Calculated properties

crystal & symmetry & system & expt. & method & remark & average volume per atom [A^3/atom] \\
\hline
Co$_{2}$AgAu & P$\bar{6}$m2, #187 & +1.5% uniaxial strain along [1-100] & - & EAM (force field) & - & 14.3 \\
bct Sn & I4/mmm, #139 & - & volume 29.51 Å³/atom (diffraction) & r2SCAN meta-GGA & - & 27.1 \\
SnSi$_{3}$C$_{2}$Ge$_{2}$ & Pmm2, #25 & +1.6% biaxial strain in the (001) plane & - & MACE-MPA-0 (machine-learned potential) & doubtful: it relaxed to a cell whose proportions differ from the given one's by over 8% & 16.9 \\
Ru5Pt3 & P-6m2 & +2% biaxial strain in the (0001) plane & - & GGA-PBEsol & - & 14.3 \\
Ba$_{2}$N & R$\bar{3}$m, #166 & - & volume 35.03 Å³/atom (293 K, diffraction) & r2SCAN+D3(BJ) & - & 34.7 \\
trigonal Se & - & at 6 GPa & Se (P3121) at ambient pressure: volume 27.26 Å³/atom (diffraction) & PBE+D3 & - & 21.7 \\
LaIrSi$_{3}$ & I4mm, #107 & - & volume 17.99 Å³/atom (diffraction) & MACE-MPA-0 (machine-learned potential) & - & 18.3 \\
MgZrO$_{3}$ & Cm, #8 & -2.4% biaxial strain in the (001) plane & - & rigid-ion Morse (force field) & - & 11.9 \\
In3GaAs2Sb2 & Cm & -1.2% biaxial strain in the (010) plane & - & DFT-LDA & - & 28.7 \\
ZrW2MoN4 & P2/m & -1% biaxial strain in the (001) plane & - & PET-OMAD-S (machine-learned potential) & - & 10.2 \\
cubic Rb$_{2}$TeI$_{6}$ & - & - & - & MACE-MPA-0 (machine-learned potential) & - & 47.4 \\
FePd & R$\bar{3}$m, #166 & -2% biaxial strain in the (10-10) plane & - & DFT-LDA & - & 12.6 \\
AgNi & P3m1, #156 & - & - & GGA-PBEsol & - & 13.7 \\
K$_{2}$O$_{6}$IBr & Cm, #8 & - & - & MACE-MPA-0 (machine-learned potential) & - & 19.4 \\
Cd$_{2}$Zn & I4/mmm, #139 & - & - & GGA-PBE & - & 20.2 \\
B11 TiAg & P4/nmm & - & TiAg (P4/mmm): volume 17.17 Å³/atom (diffraction) & r2SCAN meta-GGA & - & 17.2 \\